Computed values

| formula | space group | system | measured | method | remark | result |
|---|---|---|---|---|---|---|
| WMoO6 | Pmn2_1 | - | - | r2SCAN | doubtful: it includes the strain energy of another functional's geometry | formation energy -2.1 eV/atom |
| NbSe2Br2 | P-1 | 2D form, 1L | - | PBEsol | - | electron effective mass 0.93 m_e |
| MgSn5O6 | Cm | 2D form, 2-layer-thick film | - | LDA | doubtful | ionization potential 5.1 eV |
| InGaSbAs (11-20) | R3m | t_film = 8.6 Å | - | PBEsol | - | electron affinity 3.9 eV |
| InTaS2Se2 | Pm | 2D form, 2-layer-thick film | - | LDA | doubtful | work function 5.8 eV |
| BN | P-6m2 | sheet, 1 layer | - | r2SCAN | - | ionization potential 6.0 eV |
| HfSiO4 | I41/amd | (110) surface, 4.7 Å film | - | PBEsol | - | ionization potential 7.9 eV |
| MnSe (0 0 1) | Fm-3m | t_film = 12.8 Å | - | PBE | - | density of states within about 0.2 eV of the Fermi level 0.619 states/eV per atom; spin polarisation near the Fermi level -29.53 %; largest spin moment on one atom 3.837 μB |
| Zn2SSe (10-10) | P6_3mc | t_film = 6.7 Å | - | PBEsol | - | ionization potential 5.6 eV |
| NaNCO (11-20) | R3m | t_film = 5.2 Å | - | LDA | - | ionization potential 6.2 eV |
| Ni6TlAlN2 | P4/mmm | neutral B interstitial, 40-atom cell, from the pure elements | - | PBEsol | - | formation energy 1.2 eV |
| WO3 | P4/nmm | neutral W vacancy, 32-atom cell, O-rich | - | BLYP | doubtful: it includes the strain energy of another functional's geometry | formation energy 9.3 eV |
| SnGe4STe4 (11-20) | R3m | t_film = 4.2 Å | - | PBEsol | - | electron affinity 3.9 eV |
| PdZnAl6 | Pmmm | neutral palladium-on-aluminum antisite (site 3 of 3), supercell size: 32 atoms, reference: pure elements | - | MACE-MPA-0 (machine-learned potential) | - | formation energy -1.4 eV |
| HfZrSi2O8 | I-4m2 | neutral silicon vacancy (site 2 of 2), 48-atom simulation cell | - | PBEsol | - | net spin moment of the cell 4 μB; largest spin moment on one atom 0.772 μB |
| Cu2O | Pn-3m | (111) surface, 4.9 Å film | ionisation energy 5.54 eV (cuprite, simple cubic, (111) face, 300 K, photoemission with 6 eV laser light) | PBE | - | ionization potential 5.2 eV |
| InGaNSb | P3m1 | - | - | PET-OMat-S (machine-learned potential) | - | volume 22 Å³/atom |
| MgHgZn3S5 | Cm | neutral zinc vacancy (site 3 of 3), supercell size: 30 atoms, reference: pure elements | - | MACE-MPA-0 (machine-learned potential) | - | formation energy 3.6 eV |
| LaY | P-6m2 | - | - | PBE | - | density of states within about 0.2 eV of the Fermi level 1.635 states/eV per atom |
| CoFe | - | slab model of the (110) surface, roughly 8 Å in thickness, outermost Fe sites occupied by Ti | - | PBE | - | density of states within about 0.2 eV of the Fermi level 0.729 states/eV per atom; spin polarisation near the Fermi level -16.99 %; largest spin moment on one atom 2.665 μB |
| Si2CGe | P6_3mc | neutral silicon vacancy (3-fold site), 32-atom simulation cell | - | PBEsol | - | mean outward shift of the defect site's first shell of neighbours 0.060 Å; largest shift of a host atom 1.870 Å |
| orthorhombic LaScO3 (0 0 1) | - | t_film = 8.6 Å | - | PBE | - | ionization potential 5.4 eV |
| tetragonal MoO2 (1 0 0) | - | t_film = 4.7 Å | MoO2 (monoclinic distorted rutile, P21/c): work function 5.15 eV (VLEED) | optB88-vdW | doubtful | work function 4.7 eV |
| Cd3CoS4 | Amm2 | - | - | PBE | - | volume 24 Å³/atom |
| SnBiSbTe4 | R3m | - | - | rev-vdW-DF2 | - | volume 33 Å³/atom |
| Zn4S3Te | Amm2 | - | - | r²SCAN+D3(BJ) | - | shear modulus (Hill average) 32.92 GPa; Young's modulus (Hill average) 85.70 GPa; Poisson's ratio (Hill average) 0.302; longitudinal speed of sound in a polycrystal 4.935 km/s; transverse speed of sound in a polycrystal 2.630 km/s; elastic Debye temperature 316.2 K |
| Na5LiC6 | Imm2 | - | - | PBEsol | - | transverse speed of sound in a polycrystal 2.723 km/s; elastic Debye temperature 356.8 K |
| Al3BN4 | - | 2D form | - | PBEsol | - | electron affinity 2.3 eV |
| TiMoN2 | P-6m2 | - | - | LDA | doubtful: it includes the strain energy of another functional's geometry | formation energy -1.5 eV/atom |
| C40 TaSi2 (0001) | - | t_film = 4.4 Å | - | r²SCAN+rVV10 | doubtful: it includes the strain energy of another functional's geometry | surface energy 2.5 J/m2 |
| α-quartz GeO2 (0001) | - | t_film = 11.4 Å | - | RPBE | - | electron affinity 4.3 eV |
| MnSe2 (0 0 1) | Pa-3 | t_film = 8.7 Å | - | LDA | not the ground state; doubtful: it includes the strain energy of another functional's geometry | surface energy 0.9 J/m2 |